First-principles data

crystal & space group & case & observed & functional & remark & result \\
\hline
CrBi$_{3}$As & P1, no. 1 & - & - & r²SCAN+rVV10 & the magnetic order is undecided & total magnetic moment per atom 0.0 μB per atom \\
Cs$_{2}$BiCu$_{3}$S$_{4}$ & P2$_{1}$/m, no. 11 & - & - & r²SCANh & - & computed VBM–CBM gap 1.4 eV \\
La3Mg4Sb5O21 & P1 & - & - & r²SCAN & - & total magnetic moment per atom 0.0 μB per atom \\
monoclinic V$_{2}$O$_{3}$ & - & double counting: following, kelvin: 600 & V2O3 (C2/c): band gap = 0.6 eV (at an unstated temperature) & r²SCAN+DMFT at 600 K, paramagnetic & - & DMFT-calculated electronic gap of the paramagnet 0.0 eV; largest long-lived local moment along one axis in paramagnetic DMFT 1.84 Bohr magnetons; maximum root-mean-square z component of the instantaneous local moment in DMFT 2.11 Bohr magnetons \\
Bi3WO7 & C2 & - & - & r²SCAN+U & - & total magnetic moment per atom 0.0 μB per atom \\
TaFe$_{2}$As$_{3}$ & P6$_{3}$/mcm, no. 193 & - & - & r²SCAN+rVV10 & - & maximum local magnetic moment 2.66 Bohr magnetons; magnetisation μ$_{0M}$ 0.00 T; abs((N_↑ − N_↓)/(N_↑ + N_↓)) at E$_{F}$ 0.00 %; energy of the lowest non-ferromagnetic order relative to the ferromagnetic state -110 meV per magnetic atom \\
YSnVS$_{5}$ & P4/nmm, no. 129 & - & - & r²SCAN+rVV10 & - & maximum local magnetic moment 1.90 Bohr magnetons; magnetisation μ$_{0M}$ 0.00 T; abs((N_↑ − N_↓)/(N_↑ + N_↓)) at E$_{F}$ 0.00 %; energy of the lowest non-ferromagnetic order relative to the ferromagnetic state -172 meV per magnetic atom \\
antiperovskite Sr$_{3}$PbO & - & - & - & r²SCAN+rVV10 & - & total magnetic moment per atom 0.0 μB per atom \\
TlAgS$_{2}$ & P$\bar{1}$, no. 2 & no spin & - & r²SCAN & - & volume per atom 26 A^3/atom \\
LuFeC$_{2}$ & Amm2, no. 38 & - & - & GGA-PBEsol & - & total magnetic moment per atom 0.2 μB per atom \\
Y$_{4}$MnFe$_{2}$GaO$_{12}$ & P2$_{1}$/c, no. 14 & - & - & r²SCAN & - & total magnetic moment per atom 0.0 μB per atom \\
HfO$_{2}$ & P2$_{1}$/m, no. 11 & no spin & HfO2 (monoclinic, P21/c): formation enthalpy = -1144.7 kJ/mol (298 K) & r²SCAN & - & formation energy -3.8 eV per atom \\
YFeGe & P4/nmm, no. 129 & - & - & r²SCAN & the magnetic order is undecided & maximum local magnetic moment 3.03 Bohr magnetons; magnetisation μ$_{0M}$ 0.56 T; abs((N_↑ − N_↓)/(N_↑ + N_↓)) at E$_{F}$ 70 %; energy of the lowest non-ferromagnetic order relative to the ferromagnetic state 2 meV per magnetic atom \\
ZrWO$_{5}$ & P$\bar{1}$, no. 2 & - & - & r²SCAN+rVV10 & - & computed direct band gap 3.38 eV \\
GeTa$_{2}$O$_{7}$ & C2, no. 5 & - & - & r²SCAN+rVV10 & - & volume per atom 12 A^3/atom \\
Ag$_{2}$Ir$_{2}$O$_{5}$ & Pmm2, no. 25 & - & - & r²SCAN & - & total magnetic moment per atom 0.0 μB per atom \\